DFT results

Compound & Symmetry & Case & Functional & Calculated electronic band gap [eV] & experiment \\
\hline
Na$_{2}$CdI$_{4}$ & Cmmm & - & r2SCAN+D3(BJ)-ATM & 2.9 & - \\
Pb$_{2}$MgN$_{6}$C$_{6}$O$_{6}$ & R$\bar{3}$ & - & HSE06 & 4.9 & - \\
MgZn$_{3}$S$_{4}$ & P$\bar{4}$m2 & - & HSE06 & 3.6 & Zn0.75Mg0.25S (alloy, P63mc): band gap = 3.95 eV (film, 300 K, optical transmission) \\
SnSiC & P$\bar{3}$m1 & uniaxial [1$\bar{1}$00] strain of -3% & revTPSS & 0.0 & - \\
Sr2Sc2O5 & C2/m & - & B1WC & 5.1 & - \\
NbTe & P$\bar{6}$m2 & - & HSE12 & 0.0 & - \\
Ta2CuAl & I4/mmm & - & LDA & 0.0 & - \\
CaRuIrAs$_{2}$ & I$\bar{4}$m2 & - & HSE06 & 0.0 & - \\
Al$_{2}$BAs$_{3}$ & P3m1 & (0001) plane strained biaxially by +3%, remaining dimensions unchanged & HSE06 & 0.9 & - \\
PbCdSnSe3 & P3m1 & - & CAM-B3LYP & 2.8 & - \\
Ti$_{3}$VMo$_{2}$Ru$_{2}$N$_{4}$ & C2 & - & r2SCAN & 0.0 & - \\
GaAl$_{5}$PAs$_{5}$ & P3m1 & biaxial ε$_{∥}$ = -2.4%, (0001) plane & HSE06 & 1.9 & - \\
AlIn$_{3}$Ge$_{2}$S$_{2}$ & C2 & - & HSE06 & 1.0 & - \\
SnGe$_{2}$SiTe$_{8}$ & P$\bar{4}$ & - & TASK & 1.3 & - \\
W$_{2}$Mo$_{2}$Si$_{7}$Ge & I4mm & - & HSEsol & 0.0 & - \\
CsBaF3 & R3c & - & evGW0@PBEsol & 9.2 & - \\